{"formula": "alpha-GaN", "case": "(101̄0) surface, thickness t = 8.4 Å", "xc": "revPBE", "calculated VBM–CBM gap [eV]": 1.62, "experimental value": "bulk GaN (2H, P63mc): band gap = 3.4 eV"}
{"formula": "AsHg₃ISe₄", "sg": "P6₃mc", "xc": "PBE+D3(BJ)", "cell parameter a [Å]": 7.807, "c lattice constant [Å]": 9.756, "ρ [g/cm^3]": 7.220, "mean nearest-neighbor separation [Å]": 2.598, "average interlayer distance d [Å]": 4.878, "experimental value": "a = 7.705, c = 10.001 Å (single crystal, 293 K, single-crystal X-ray diffraction)"}
{"formula": "ordered Si₀.₅Ge₀.₂₅Sn₀.₂₅", "sg": "P3m1", "case": "substitutional magnesium on the tin site (MgSn), 25% Mg substitution", "xc": "PBEsol", "near-Fermi-level density of states (DOS, window half-width ≈ 0.4 eV) [states/eV per atom]": 0.179}
{"formula": "NiIrGe", "sg": "P4/nmm", "case": "(001) surface, 6.1 Å film", "xc": "PBEsol", "vacuum work function [eV]": 4.96}
{"formula": "BiSb₃Se₃Te₃", "sg": "Cm", "case": "atomically thin sheet, 2L", "xc": "r2SCAN", "remark": "doubtful", "conduction band minimum below the vacuum level [eV]": 4.92}
{"formula": "Li₂RuSb₂", "sg": "Cmcm", "xc": "LDA", "lowest Γ-point phonon frequency excluding acoustic modes (imaginary reported as negative) [cm-1]": -46.90}
{"formula": "TiSi", "case": "(100) film, about 7 Å thick", "xc": "PW91", "near-Fermi-level density of states (DOS, window half-width ≈ 0.2 eV) [states/eV per atom]": 0.719}
{"formula": "zinc-blende Si₀.₅Ge₀.₅", "xc": "PBE", "volume [Å³/atom]": 21.9}
{"formula": "Ti2PtNiSi2", "sg": "Pmn21", "xc": "PBEsol", "near-Fermi-level density of states (DOS, window half-width ≈ 0.4 eV) [states/eV per atom]": 0.475}
{"formula": "CTiW", "sg": "P3m1", "case": "(112̄0) surface, thickness t = 6.0 Å", "xc": "PBEsol", "near-Fermi-level density of states (DOS, window half-width ≈ 0.2 eV) [states/eV per atom]": 0.905}
{"formula": "ferroelectric orthorhombic HfO₂", "case": "(100) surface, thickness t = 10.4 Å", "xc": "LDA", "remark": "doubtful: it includes the strain energy of another functional's geometry", "surface formation energy [J/m^2]": 1.94}
{"formula": "BaO₆SrTi₂", "sg": "P4mm", "case": "substitutional nitrogen on the oxygen site (NO) (site 4 of 4), 16.7% N substitution", "xc": "LDA (VWN)", "net spin magnetic moment per cell [μB]": 1, "maximum local spin moment [μB]": 0.506}